DFT results

Formula & Symmetry & Case & Functional & Remark & Result & measured \\
\hline
MgNSbSi & P3m1, trigonal & ε_[0001] = +1%, uniaxial & RPBE & - & volume 20.9 Å3/atom & - \\
C$_2$SiTi & P3m1, trigonal & biaxial ε$_∥$ = -0.8%, (11$\bar{2}$0) plane & MACE-MPA-0 (machine-learned potential) & - & volume 11.6 Å3/atom & - \\
CdIn2SiO6 & P-6m2 & - & MACE-MPA-0 (machine-learned potential) & doubtful: it includes the strain energy of another functional's geometry & formation energy per atom -1.66 eV/atom & - \\
rhenium molybdenum oxide (Re$_2$MoO$_9$) & Cmmm, orthorhombic & - & GGA-PBE & doubtful & DOS near E$_F$ (about ±0.4 eV) 0.311 states/eV per atom & - \\
ordered Mg$_{0.25}$Zn$_{0.75}$O & P3m1, trigonal & biaxial ε$_∥$ = +1%, (0001) plane & HSE06@PBE & - & computed E$_{gap}$ 2.99 eV & Mg0.25Zn0.75O (alloy, P63mc): band gap 3.83 eV (film, optical absorption) \\
W3MoS4Se4 & Cm & -0.8% biaxial strain in the (100) plane & GFN1-xTB (tight binding) & doubtful & m$_e$* 0.87 m0 & - \\
hafnium platinum silicide (HfPtSi$_2$) & Pmn2$_1$, orthorhombic & (001) biaxial strain, ε$_∥$ = -3.6%, ε$_⊥$ = 0 & GGA-PBE & - & average nearest-neighbor distance 2.521 angstrom; minimum first-shell coordination distance d$_{min}$ of Pt 2.463 angstrom; distance from platinum to the furthest atom in its first coordination sphere 2.663 angstrom & - \\
tin silicide (SnSi$_5$) & P3m1, trigonal & - & r2SCAN meta-GGA & without LO-TO splitting & highest Γ-point phonon frequency 494 cm^-1 & - \\
manganese antimonide (Mn$_2$Sb) & P4/nmm, tetragonal & ferromagnetic (100) sheets with alternating magnetization & LAK & - & DOS near E$_F$ (about ±0.2 eV) 0.575 states/eV per atom; largest local spin magnetic moment μ$_{spin}$ 3.416 μ_B & Mn2Sb (Cu2Sb type, P4/nmm): ordered moment 3.87 μB (for Mn, Mn II site) \\
rock-salt BrK & - & - & SCAN & - & volume 35.4 Å3/atom & volume 35.69 Å³/atom (diffraction) \\
tungsten telluride (WTe$_2$) & R3m, rhombohedral & - & rVV10 & - & volume 27.0 Å3/atom & - \\
CHf$_4$N$_3$ & Pmmm, orthorhombic & - & GGA-PBE & - & lattice constant a 3.234 angstrom; b-axis lattice constant 4.550 angstrom; c 6.463 angstrom; mass density 13.41 g cm⁻³; average nearest-neighbor distance 2.268 angstrom & - \\
indium gallium aluminum phosphide (InGa$_2$Al$_3$P$_6$) & Cm, monoclinic & under uniaxial strain of +1.6% in the [001] direction, other dimensions fixed & GGA-PBEsol & - & directional harmonic mean hole mass ⟨1/m$_h$*⟩⁻¹ 0.270 m0; E(ε) − E(0) 1.964 meV atom⁻¹; σ$_{uniaxial}$ (tensile > 0) 1.946 GPa & - \\
tungsten selenide (WSe$_2$) & - & 2D form, ε$_{biax}$ = +1% in plane & GGA-PBEsol & without LO-TO splitting & highest Γ-point phonon frequency 307 cm^-1 & - \\
trigonal Te & - & biaxial ε$_∥$ = -0.75%, (11$\bar{2}$0) plane & PBE+D3(BJ) & doubtful: the gap is so narrow that the bands may be crossed or inverted & computed E$_{gap}$ 0.05 eV & unstrained Te (P3121): band gap 0.34 eV (crystalline Te) \\
platinum palladium silicide (PtPdSi$_2$) & Pmn2$_1$, orthorhombic & - & GGA-PBEsol & - & volume 14.7 Å3/atom & - \\